First-principles data

Crystal & Space group & Case & Functional & Result & experimental value \\
\hline
monoclinic La$_6$Rh$_3$Pd(10$\bar{3}$) slab & P2$_1$/m, No. 11 & - & DFT (r2SCAN) & surface formation energy 0.70 J/m2 & - \\
orthorhombic CuAlTeS & I2$_1$2$_1$2$_1$, No. 24 & - & DFT (r2SCAN) & average volume per atom 22.6 Å³/atom & - \\
monoclinic K$_5$Bi$_2$Sb$_2$(100) slab & C2/m, No. 12 & - & DFT (r2SCAN) & surface formation energy 0.17 J/m2 & - \\
BaYAgTe3 & Cmcm & - & DFT (r2SCAN) & λ (r2SCAN, 0.1 holes/atom) 0.23; r2SCAN ω$_{ln}$ for hole doping of 0.1 per atom 7.5 meV; superconducting T$_c$ from an anisotropic r2SCAN calculation at a hole concentration of 0.1 per atom 0.0 K; r2SCAN T$_c$ for p-type doping of 0.1 holes per atom 0.0 K & - \\
DyAsO4 & I41/amd & - & DFT (r2SCAN) & bulk modulus B$_0$ 146 GPa & - \\
monoclinic Y$_8$P$_4$S$_3$ & C2/m, No. 12 & - & DFT (r2SCAN) & bulk modulus B$_0$ 86 GPa & - \\
orthorhombic YScSe$_3$ & Pnma, No. 62 & temperature: 300 & hybrid DFT (HSE06) & c-axis lattice thermal conductivity at 300 K from the Boltzmann transport equation with HSE06 1.24 W/(m·K) & - \\
orthorhombic In$_4$Se$_3$ & Pnnm, No. 58 & - & HSEsol & computed minimum vertical gap between the valence and conduction bands 0.66 eV; computed SOC-corrected band gap 0.63 eV; ρ$_{calc}$ 6.06 g cm⁻³; decomposition energy ΔE$_d$ (compound minus competing phases) 26 meV/atom & band gap 0.65 eV, band gap 0.64 eV (orthorhombic, direct) \\